DFT results

ordered Sc₀.₇₅Al₀.₂₅N (space group P4/mmm), +1.2% uniaxial strain along [110] by PET-OMAD-S+D3(BJ) (machine-learned potential) (remark: without LO-TO splitting) => highest zone-center phonon 780 cm-1
Cu2GaAlO4 (space group P-3m1), +3% biaxial strain in the (0001) plane, other dimensions held by DFT-r2SCAN => lowest optical phonon at the zone centre (negative if imaginary) 66.05 cm⁻¹
SrTiGeO₅ (space group P2₁/c), +2.4% biaxial strain in the (001) plane, other dimensions held by MACE-MPA-0+D3(BJ) (machine-learned potential) => energy relative to the unstrained cell 12.85 meV/atom, mean in-plane stress, positive in tension 6.265 GPa
FeCo₂PdNi₄ (space group P4̄m2) by MACE-MPA-0 (machine-learned potential) => lowest optical phonon at the zone centre (negative if imaginary) 128.8 cm⁻¹
MgZn2O3 (space group Cm), Cm order with 39% unlike pairs by rigid-ion Morse (force field) => energy relative to the Cm order with 44% unlike pairs -0.040 meV/atom
HfPtSi (space group F4̄3m) by DFT-PBEsol => hole mass (harmonic mean over directions) 0.423 m_e
La₂ZrTiO₇ (space group Cmc2₁), +2% uniaxial strain along [100] by DFT-PBEsol => lattice constant a 4.069 Å, lattice constant b 26.83 Å, lattice constant c 5.494 Å, density 5.858 g/cm³, mean distance to the nearest neighbour 2.054 Å, shortest distance from Ti to its first shell of neighbours 1.816 Å
Ba2HfTiSe6 (space group P-3m1), +3% uniaxial strain along [0001] by MACE-MPA-0 (machine-learned potential) => volume 28.9 Å³/atom
Ta3WC4 (space group P2/m) by DFT (LDA) => density of states within about 0.4 eV of the Fermi level 0.335 states/eV per atom, energy relative to the C2/c order 0.854 meV/atom
HgZnSe2 (space group P2) by MACE-MPA-0 (machine-learned potential) => volume 24.3 Å³/atom
CuMnSb (space group I4̄m2) by rev-vdW-DF2 (remark: doubtful: the average over energy may be far from the value at the Fermi level itself, and can even change the other way) => density of states within about 0.4 eV of the Fermi level 0.423 states/eV per atom
BST50 (space group P4/mmm), +1% uniaxial strain along [001] by rigid-ion Morse (force field) => energy relative to the unstrained cell 0.545 meV/atom, uniaxial stress, positive in tension 1.415 GPa
LiInS2 (space group Pna21) by HSE06@PBE => calculated smallest direct gap 3.121 eV [experimental value: band gap 3.72 eV (orthorhombic wurtzite-type (beta-NaFeO2 type), single crystal, 80 K, optical absorption edge)]
AgInAsCl (space group I2₁2₁2₁), -1% biaxial strain in the (001) plane by DFT-PBEsol (remark: doubtful: the gap is so narrow that the bands may be crossed or inverted) => calculated smallest direct gap 0.333 eV
Al₂Mo (space group Fm3̄m) by DFT (LDA) => density of states within about 0.2 eV of the Fermi level 1.219 states/eV per atom, mean Fermi velocity 3.584 10⁵ m/s, spin polarisation near the Fermi level -2.06 %
YAlN₂ (space group P6̄m2) by MACE-MPA-0 (machine-learned potential) => lowest optical phonon at the zone centre (negative if imaginary) -382.8 cm⁻¹
B3 aluminum arsenide, +2.25% biaxial strain in the (001) plane by DFT-PBEsol => calculated smallest direct gap 1.582 eV [experimental value: unstrained AlAs (F-43m): smallest direct gap 3.13 eV (Γ point)]
PdNi (space group R-3m), -1.5% biaxial strain in the (0001) plane by MEAM (force field) => energy relative to the unstrained cell 6.853 meV/atom, mean in-plane stress, positive in tension -5.819 GPa
InNbC₂ (space group P6₃mc) by PET-OMat-S+D3(BJ) (machine-learned potential) => lowest optical phonon at the zone centre (negative if imaginary) 49.05 cm⁻¹
Ag₂InScO₄ (space group P3̄m1), -1% biaxial strain in the (0001) plane by PET-MAD-S 1.6 (machine-learned potential) => energy relative to the unstrained cell 2.029 meV/atom, mean in-plane stress, positive in tension -2.313 GPa
B₂NAs (space group P6̄m2) by DFT (LDA) => formation energy 0.63 eV/atom
MnCoAgSn (space group F-43m), -0.8% uniaxial strain along [111] by WC => magnetic moment 1.04 μB/atom
SnZnO2 (space group R-3m) by PBE0@PBE => calculated band gap 1.36 eV
BaSrNCl (space group R3m) by SevenNet-l3i5 (machine-learned potential) => volume 26.0 Å³/atom